With HSE06, we obtain for Sb₂TeSe₂ (space group R3m) a calculated minimum direct band gap of 0.64 eV and a calculated SOC-corrected band gap of 0.33 eV. With HSE06, we obtain for YAsTe (space group Pnma) a calculated minimum direct band gap of 0.60 eV and a calculated SOC-corrected band gap of 0.53 eV. Calculations on GaHg₂CuSe₄ (space group I-42m) with HSE06 yield a calculated minimum direct band gap of 0.45 eV and a calculated SOC-corrected band gap of 0.35 eV. With HSE06, we obtain for MoSBr (space group F-43m) a calculated minimum direct band gap of 1.80 eV and a calculated SOC-corrected band gap of 1.72 eV. Experimentally, K3Ta3O12B2 (P-62m) has a band gap of 4.1 eV (powder, solid-state synthesis, later study) and a density of 5.61 g/cm³ (single crystal, measured density). Calculations on K₃Ta₃O₁₂B₂ (space group P-62m) with HSE06 yield a calculated minimum direct band gap of 4.39 eV, a theoretical density of 5.55 g/cm³ and an E_compound − E_competing phases of -19 meV per atom. Calculations on Ti₂CaBaO₆ (space group Amm2) with HSE06 yield a calculated minimum direct band gap of 4.41 eV. With HSE06, we obtain for high-temperature tetragonal niobium oxide phosphate a calculated minimum direct band gap of 5.28 eV, a calculated SOC-corrected band gap of 4.99 eV, a theoretical density of 3.95 g/cm³ and an E_compound − E_competing phases of 22 meV per atom. Experimentally, TlInS2 (monoclinic layered, C2/c) has a smallest direct gap of 2.28 eV (300 K, optical measurements). Calculations on TlSe-type thallium indium sulfide (space group I4/mcm) with HSE06 yield a calculated minimum direct band gap of 1.49 eV. Measurements on MgSiAs2 (I-42d) find a band gap of 1.83 eV. With HSE06, we obtain for chalcopyrite MgSiAs2 (space group I-42d) a calculated minimum direct band gap of 1.78 eV. With HSE06+D3, we obtain for InBi₃S₆ (space group R3m) a calculated minimum direct band gap of 1.27 eV, a calculated SOC-corrected band gap of 0.62 eV, a theoretical density of 6.51 g/cm³ and an E_compound − E_competing phases of 52 meV per atom. Calculations on In2Mo3O12 (space group Pbcn) with HSE06 yield a calculated minimum direct band gap of 5.66 eV, a theoretical density of 3.68 g/cm³ and an E_compound − E_competing phases of -87 meV per atom. With HSE06, we obtain for BeZnSe₂ (space group I-42d) a calculated minimum direct band gap of 3.61 eV.